| formula | space group | system | theory | remark | result | measured |
|---|---|---|---|---|---|---|
| SnMgSiGeN4 | Cm | -1% (001) biaxial strain | LDA | - | electron effective mass m* 0.52 m_0 | - |
| MgZn3O4 | P3m1 | -1.2% (11-20) biaxial strain | optB88-vdW | - | volume per atom 12.1 Å³ per atom | - |
| In4TeSeS2 | P3m1 | - | PBE+D3 | doubtful: the gap is so narrow that the bands may be inverted | m_h* (harmonic average over directions) 0.329 m_0 | - |
| CdHg2Zn2Te5 | Imm2 | ε_[100] = +0.75%, uniaxial | Stillinger-Weber (force field) | - | energy relative to the unstrained structure 0.299 meV atom⁻¹; applied uniaxial stress (σ > 0 for tension) 0.417 GPa | - |
| AlBNP | P-6m2 | -1% (0001) biaxial strain | PET-OMat-S+D3(BJ) (machine-learned potential) | - | volume per atom 13.8 Å³ per atom | - |
| Rb2AgAsI6 | Fm-3m | at 2 GPa | PBE | - | volume per atom 37.7 Å³ per atom | - |
| SnSeS | - | sheet | PBE | doubtful | CBM depth below vacuum 5.29 eV | - |
| Li2CoCl4 | Cmmm | - | LDA (VWN)+U | - | largest local magnetic moment (spin contribution) 2.638 μ_B | ordered moment 2.19 μB (for Co, in a crystal that orders only below 7 K, at 3.5 K, by neutron diffraction, on a powder) |
| fcc copper | - | - | SevenNet-0 (machine-learned potential) | - | polycrystalline shear modulus in the Voigt-Reuss-Hill approximation 37.85 GPa; E_Hill 104.4 GPa; C11 175.8 GPa; C12 126.6 GPa; C44 50.50 GPa; VRH Poisson's ratio 0.378 | shear modulus 44 GPa (approximate), Young's modulus 117 GPa (hard temper), C11 168.4 GPa (single crystal, 300 K), C12 121 GPa (fcc, single crystal, 298 K), C44 75.3 GPa (fcc, single crystal, 298 K), Poisson's ratio 0.34 (fcc, 293 K) |
| Al6P5N | P31m | - | PBEsol | - | unit-cell edge length a 6.453 Å; lattice parameter c 6.092 Å; mass per unit volume 2.500 g cm⁻³; average distance from each atom to its closest neighbor 2.171 Å; smallest first-neighbour distance of nitrogen 1.932 Å; first-shell N bond distance (max.) 1.952 Å | - |
| Si7C6Ge | R3m | at 4 GPa | rSCAN | - | calculated bandgap 0.00 eV | - |
| Na4Au2CS | Amm2 | - | PET-OMAD-S (machine-learned potential) | without LO-TO splitting | highest-frequency Γ mode without LO–TO splitting 583 cm⁻¹ | - |
| In2Ga2As3Sb | R3m | uniaxial [0001] strain of +1.5%, laterally clamped | PBEsol | - | average distance from each atom to its closest neighbor 2.561 Å; smallest first-neighbour distance of arsenic 2.483 Å; first-shell As bond distance (max.) 2.638 Å | - |
| Ti3ZrNb2N6 | P3m1 | with the lattice vectors of Hf3ZrNb2N6 | PBE | - | calculated bandgap 0.00 eV | - |
| PZT 50/50 | Pmm2 | - | MACE-MPA-0 (machine-learned potential) | - | polycrystalline shear modulus in the Voigt-Reuss-Hill approximation 24.03 GPa; E_Hill 64.03 GPa; VRH Poisson's ratio 0.332; polycrystalline P-wave velocity 3.614 km/s; transverse elastic wave velocity in the polycrystal 1.812 km/s; elastic-constant Debye temperature T_D 246.8 K | PbZr0.5Ti0.5O3 (alloy): shear modulus 30 GPa (ceramic, sample possibly porous) |
| Ba3SrMn4O12 | P-3m1 | - | PBE | not the ground state | volume per atom 13.0 Å³ per atom | - |
| TeSe2 | P43212 | -1% (110) biaxial strain | AM05 | - | calculated bandgap 0.42 eV | - |
| WZrS4 | P-6m2 | -1.5% (0001) biaxial strain | LDA | doubtful: the k-mesh, or the interpolation on it, may be too coarse | electronic DOS in a window of about ±0.2 eV centered on the Fermi energy 0.161 states/eV per atom | - |
| zinc-blende tantalum monocarbide | - | - | PET-OMat-S (machine-learned potential) | - | polycrystalline P-wave velocity 5.116 km/s; transverse elastic wave velocity in the polycrystal 2.260 km/s; elastic-constant Debye temperature T_D 314.1 K | TaC (NaCl type, Fm-3m): Debye temperature 616 K (calorimetric) |
| CoTi | Pm-3m | with the lattice vectors of CoFe | PBEsol | without LO-TO splitting | highest-frequency Γ mode without LO–TO splitting 298 cm⁻¹ | - |
| Ba3ZrTi2O9 | P4/mmm | [110], [001] shear strain component = +3% | HSE06 | - | calculated direct gap E_g,dir 3.274 eV | - |
| KScHf2O6 | Amm2 | at 5 GPa | PBEsol | doubtful | electron effective mass m* 1.78 m_0 | - |
| GeSi2C3 | P3m1 | - | PBE | - | volume per atom 11.1 Å³ per atom | - |
| WReS4 | P-6m2 | - | rev-vdW-DF2 | - | magnetic moment 0.06 μB/atom | - |